DFT results

* BiAsSe3 [R3m, No. 160], P = 1 GPa: MACE-MPA-0+D3(BJ) (machine-learned potential) (remark: without LO-TO splitting) top optical phonon 230 cm⁻¹
* AgCdSeF [P4/nmm, No. 129]: LDA density of states within about 0.2 eV of the Fermi level 0.137 states/eV per atom
* Al5As2P3 [R3m]: PBEsol lowest optical phonon at the zone centre (negative if imaginary) 58.06 cm⁻¹, mean electronic relative permittivity 8.756, long-wavelength refractive index (mean over directions) 2.959, birefringence (extraordinary less ordinary index) -0.002
* Ba2Cu3AgO4 [C2/m, No. 12], +2% uniaxial strain parallel to [010]: optPBE-vdW theoretical band gap 1.61 eV
* Ti2GaSb3 [P-4m2, No. 115]: PBEsol+SOC theoretical band gap 0.00 eV
* CsRbLi2HfSe4 [P2, No. 3]: r²SCAN+D3(BJ) volume 30.1 Å³ per atom
* In3Ni2 [Immm, No. 71]: r²SCAN+rVV10 density of states within about 0.2 eV of the Fermi level 0.329 states/eV per atom
* Ti5VNiPd [Pmm2, No. 25], +3% equibiaxial strain in (100): PBEsol volume 15.2 Å³ per atom
* Cd3Mg2STe4 [R3m]: PBEsol volume 31.7 Å³ per atom
* Be4IrGa [F-43m]: WC (remark: doubtful: the gap is so narrow that the bands may be crossed or inverted) theoretical band gap 0.12 eV
* TaCo2B2 [I4/mmm, No. 139], -2.25% equibiaxial strain in (110): AM05 volume 9.0 Å³ per atom
* YAgSSe [Cmm2, No. 35]: rMS-RPBEl mean electron mass 0.33 electron masses
* barium aluminum tantalate (Ba2AlTaO6) [Fm-3m, No. 225]: HSE06 mean electron mass 0.84 electron masses
* BaIr3B2 [P6/mmm, No. 191]: HSE06 energy of formation -0.51 eV per atom
* Ga2SbTe4 [I4/m, No. 87]: r2SCAN density of states within about 0.4 eV of the Fermi level 0.519 states/eV per atom, highest zone-centre vibration of the computed cell 224.6 cm⁻¹
* LT-TiPtGe, -1.5% equibiaxial strain in (110): optB86b-vdW volume 17.4 Å³ per atom
* MgSnF6 [Fm-3m]: r2SCAN (remark: without LO-TO splitting) top optical phonon 661 cm⁻¹
* ordered Mg0.25Hg0.75O [P-4m2, No. 115]: r2SCAN energy of formation -0.88 eV per atom
* Fe2CuAl3 [P4/mmm]: PET-OMat-S (machine-learned potential) volume 12.2 Å³ per atom
* BaCo2Sb2 [I4/mmm, No. 139], with the lattice vectors of BaRh2Sb2: r2SCAN (remark: without LO-TO splitting) top optical phonon 231 cm⁻¹
* Ni2In-type dicobalt germanide: RPA@r²SCAN (remark: doubtful: a missing or small moment may come from starting with too little spin, or none) energy of formation 0.00 eV per atom
* PdAl2 [P-62m, No. 189]: HSE03 density of states within about 0.2 eV of the Fermi level 0.291 states/eV per atom
* LaTi2Ga2 [I4/mmm]: LDA net moment 0.00 μB per atom
* V4FeCo5Al2 [I4/mmm, No. 139]: MACE-MPA-0 (machine-learned potential) (remark: doubtful: it relaxed to a cell whose proportions differ from the given one's by over 8%) bulk modulus 190 GPa
* BaAgS2 [P4/mmm, No. 123]: r2SCAN volume 26.2 Å³ per atom
* Cs2NaLiZn2Se4 [C222]: PBEsol theoretical band gap 1.73 eV
* Ni3Sn [I4/mmm, No. 139], -1% equibiaxial strain in (110): PBEsol (remark: without LO-TO splitting) top optical phonon 268 cm⁻¹
* AgCNS [Pnnm, No. 58], +0.75% equibiaxial strain in (001): DD-RSH-CAM theoretical smallest direct gap 4.966 eV
* Nb2Se3 [P21/m, No. 11]: PBEsol elastic Debye temperature 331.4 K [experimental value: Debye temperature 223 K (monoclinic, Mo2S3 type, single crystal, calorimetric, relaxation calorimetry)]
* CaZn2GaSi [I-4m2, No. 119]: SevenNet-0 (machine-learned potential) shear modulus (Hill average) 10.51 GPa, Young's modulus (Hill average) 29.83 GPa, elastic constant C11 70.92 GPa, elastic constant C12 51.85 GPa, elastic constant C13 57.93 GPa, elastic constant C33 83.95 GPa
* Zn4CdS2Te3 [Cm]: PET-MAD-S 1.6 (machine-learned potential) energy of formation -0.71 eV per atom
* SrSbPO6 [P312, No. 149]: r2SCAN energy of formation -2.24 eV per atom